Computed values

Sr3Ti2SnO9 (space group P4/mmm), -0.8% uniaxial strain along [001] by DFT (PBEsol) => electron effective mass m* 0.61 m_0
ordered Ga0.5Al0.5P (space group P3m1) by DFT (PBEsol) => Hill-averaged shear modulus GH 47.68 GPa, polycrystalline Young's modulus (Hill) 120.7 GPa, c11 155.9 GPa, c12 57.29 GPa, c13 41.41 GPa
manganese(II) telluride (space group P63/mmc), biaxially strained by +1.5% in the (11-20) plane by DFT (PBEsol) => mean Fermi speed 3.278 10⁵ m/s, highest spin moment of any atom 3.808 Bohr magnetons, E_strain 2.013 meV/atom, average in-plane normal stress (+ tensile, − compressive) 1.161 GPa [measured: unstrained MnTe (NiAs type, P63/mmc): ordered moment 5 μB (for Mn)]
VGaMg2P4 (space group I-4), biaxially strained by +1% in the (100) plane by r2SCAN meta-GGA => c-axis length 10.85 Å, volumetric mass density 2.741 g/cm³, nearest-neighbor distance averaged over all atoms 2.352 Å, minimum first-shell distance around Mg 2.562 Å, maximum distance from Mg to its first-shell neighbors 2.572 Å, lattice strain Δd/d0 of the (100) planes -1.263 %
ZnCdMgO3 (space group P3m1), +1.5% uniaxial strain parallel to [1-100] by GW (G0W0 from PBE) => calculated band gap 2.08 eV
MgSrBr4 (space group P4/mmm) by PET-MAD-S 1.6 (machine-learned potential) => volume 29.8 Å3/atom
AlBAs2, sheet by PBE0@PBE => calculated lowest direct bandgap 2.856 eV
WMoSe4 (space group P-6m2), +1.6% biaxial strain in the (0001) plane by rev-vdW-DF2 => lowest ω_opt(Γ) (< 0 if imaginary) 23.98 cm^-1
silicon carbide (space group P3m1), +3% uniaxial strain parallel to [0001] by DFT (PBEsol) => cell parameter a 3.073 Å, c-axis length 12.98 Å, volumetric mass density 3.137 g/cm³, nearest-neighbor distance averaged over all atoms 1.893 Å, minimum first-shell distance around C 1.893 Å, maximum distance from C to its first-shell neighbors 1.938 Å [measured: unstrained SiC (moissanite, P63mc): density 3.22 g/cm³ (single crystal)]
Zn2Ge3Sn3O8 (space group P4mm) by DFT-LDA (remark: doubtful: it includes the strain energy of another functional's geometry) => E_f -1.32 eV per atom
InAlTi6C2 (space group Pmma), biaxially strained by +3% in the (100) plane by DFT (PBEsol) => volume 15.1 Å3/atom
HgMg5O6 (space group C2/m) by DFT (PBE) (remark: doubtful) => hole effective mass mh* harmonically averaged over directions 2.515 m_0
K2AgInCl6 (space group Fm-3m) by DFT (PBEsol) => volumetric mass density 3.164 g/cm³, nearest-neighbor distance averaged over all atoms 2.744 Å, cell parameter a 10.25 Å, mean distance d_avg of the 12 nearest atoms from the K site 3.626 Å
Sc2NAs (space group P3m1) by PET-OMat-S (machine-learned potential) => c11 91.38 GPa, c12 71.37 GPa, c13 74.39 GPa, c33 139.2 GPa, c44 -2.99 GPa
HgPbSSe (space group R3m) by SevenNet-l3i5 (machine-learned potential) (remark: without LO-TO splitting) => maximum zone-center phonon frequency (no LO-TO splitting) 189 cm^-1
RuTiSr2O6 (space group P4/mmm), 2 GPa by HSE06 hybrid DFT (remark: doubtful) => magnetic moment per atom 0.20 μ_B/atom
Pb3Sn2O7 (space group I4/mmm), at 15 GPa by SevenNet-l3i5 (machine-learned potential) => volume 13.6 Å3/atom
ordered W0.5Mo0.5Te2, 2D sheet by r2SCAN meta-GGA => electron affinity χ 3.84 eV
SnSi3CGe3 (space group Pmm2) by DFT-LDA (remark: doubtful: it includes the strain energy of another functional's geometry) => E_f 0.25 eV per atom
Zr3HfCN3 (space group R3m) by PET-MAD-S 1.6 (machine-learned potential) (remark: without LO-TO splitting) => maximum zone-center phonon frequency (no LO-TO splitting) 555 cm^-1
Cu2Li (space group P-3m1) by PBE+D3(BJ) => E_f -0.03 eV per atom
WPb2O5 (space group C2/m) by DFT (PBEsol) => cell parameter a 14.17 Å, b 5.812 Å, c-axis length 7.338 Å, volumetric mass density 8.086 g/cm³, nearest-neighbor distance averaged over all atoms 1.986 Å, ∠(a, c) of the conventional cell 112.7 deg [measured: a = 14.213, b = 5.801, c = 7.348 Å (single crystal, 297 K, single-crystal X-ray diffraction, on the paper's own axes)]
Sc2Ge2Te5 (space group P-3m1) by GW (G0W0 from PBE) => calculated band gap 1.05 eV
In3Ge (space group Fm-3m) by DFT (PBE) => volume 26.0 Å3/atom
Pb3P2As4I4 (space group P3m1) by rev-vdW-DF2 => E_f 0.10 eV per atom
δ-TiH2 (space group Fm-3m) by DFT (PBEsol) => E_f -0.59 eV per atom [measured: formation enthalpy -144 kJ/mol (cubic, 298 K)]
AlGaIn2O6 (space group R3), ε_biax = +3% in the (11-20) plane, all other strains zero by DFT-LDA => calculated band gap 1.56 eV
ZnSnSSe, 2D sheet, in the unit cell of SnCdSSe by DFT (PBEsol) (remark: doubtful) => electron affinity χ 4.38 eV
kyanite (Al2SiO5) (space group P-1) by rigid-ion Morse (force field) => volume 9.1 Å3/atom [measured: volume 9.14 Å³/atom (diffraction)]
ordered Sn0.125Si0.875 (space group R3), 6 GPa by WC => volume 18.0 Å3/atom
GdO (space group R3m) by HSE06 hybrid DFT => magnetic moment per atom 0.00 μ_B/atom
SnTi (space group P-3m1) by r2SCAN+rVV10 => calculated band gap 0.00 eV